According to HSE06, the (11-20) surface of SrZnOTe (P63mc) (4.2 Å film) has a calculated band gap of 3.59 eV. At the r²SCAN level, the (010) Pd2Si2Zr surface (Cmc21, #36) (16.8 Å thick) shows a calculated band gap of 0.00 eV. At the HSE06 level, the (101) NbNi2Zn3 surface (P4/mmm, #123) (10.9 Å thick) shows a calculated band gap of 0.00 eV. At the r2SCAN+D3(BJ)-ATM level, the (100) surface of YPd2Zn4 (P42/mnm) (7.3 Å film) shows a calculated band gap of 0.00 eV. According to PBEsol, the (100) scandium digermanide surface (Cmcm, #63) (5.8 Å thick) has a calculated band gap of 0.00 eV. When bulk ScGe2 (Cmcm) is measured, the band gap is 0 eV (a metal, no gap). According to r2SCAN+SOC, the (100) CaLa2Pt2 surface (P4/mbm, #127) (11.9 Å thick) has a calculated band gap of 0.00 eV. According to r2SCAN+rVV10, MgO6Ti3 (R-3, #148) has a calculated band gap of 0.22 eV. According to HISS, the (100) surface of B3N2P (I-4m2) (6.9 Å film) has a calculated band gap of 1.39 eV. At the HSEsol level, the (010) surface of CuGe2P3 (Cc) (5.7 Å film) shows a calculated band gap of 0.00 eV. Experimentally, bulk CuGe2P3 (phase not stated) has a band gap of 0.9 eV (298 K). At the HSE06 level, AgBi2SbTe4 (I4/mmm) shows a calculated band gap of 0.00 eV. At the r²SCAN level, Ba2Cu6P3 (P-62m, #189) shows a calculated band gap of 0.00 eV. At the optB88-vdW level, Ti3MnCr4 (Im-3m) shows a calculated band gap of 0.00 eV. According to r²SCAN, the (100) surface of HgTl4S2 (P-1) (3.9 Å film) has a calculated band gap of 1.50 eV. According to N12-SX, BaBi2O6 (P-31m, #162) has a calculated band gap of 2.98 eV. Experimentally, it has an optical gap of 2.6 eV (diffuse reflectance). According to evGW0@r2SCAN, H2HfSe (R3m, #160) has a calculated band gap of 1.51 eV. At the HSE06 level, the (010) Br5Ca4P surface (C2/m, #12) (8.3 Å thick) shows a calculated band gap of 2.55 eV. According to HSEsol, the (100) Hf2Rh3Zr3 surface (Immm, #71) (6.8 Å thick) has a calculated band gap of 0.00 eV. At the HSE06 level, the (11-20) BaCaGa2Pt2 surface (P-3m1, #164) (8.8 Å thick) shows a calculated band gap of 0.00 eV. At the HSE06 level, Ga2NP (Cm, #8) shows a calculated band gap of 0.58 eV. According to PBEsol, a (010) film of SrMg5In6 (about 7 Å thick ({110} on the underlying tetragonal axes), with Ga for the outermost In) has a calculated band gap of 0.00 eV. According to HSE12s, BaMgPdAl (R3m) has a calculated band gap of 0.00 eV. At the HSEsol level, Sc2Ni2Se7 (Fd-3m) shows a calculated band gap of 0.00 eV. According to HSE12, the (010) surface of V4NiGa (Cmmm) (6.2 Å film) has a calculated band gap of 0.00 eV. At the vdW-DF-C09 level, the (10-10) Au3InMg4 surface (R-3m, #166) (6.8 Å thick) shows a calculated band gap of 0.00 eV. At the PBEsol level, a (110) slab of CoPt5 (approximately 8 Å thick, {100} in cubic notation, with nickel replacing the outermost cobalt) shows a calculated band gap of 0.00 eV. According to HSE06, the (10-10) AgCl3Mg surface (P-31m, #162) (22.7 Å thick) has a calculated band gap of 4.58 eV. At the HSE06 level, Ba3MoO6 (R-3, #148) shows a calculated band gap of 3.70 eV. At the HSE06 level, BaSrCa2Sn2 (Pmn21) shows a calculated band gap of 0.66 eV. At the PBEsol level, MgHgZn2Te2Se2 (P1) shows a calculated band gap of 0.78 eV. At the HSE06 level, the (110) LaTe4Tl5 surface (C2/m, #12) (8.9 Å thick) shows a calculated band gap of 1.68 eV. According to HSE06, Mg3Si2 (P4/mbm) has a calculated band gap of 0.00 eV. According to GLLB-SC, Ga2SeTe2 (Cm, #8) has a calculated band gap of 2.03 eV. As measured, Ga2SeTe2 (defect zincblende with ordered vacancy planes, F-43m) has a band gap of 1.22 eV (optical transmission and reflectance).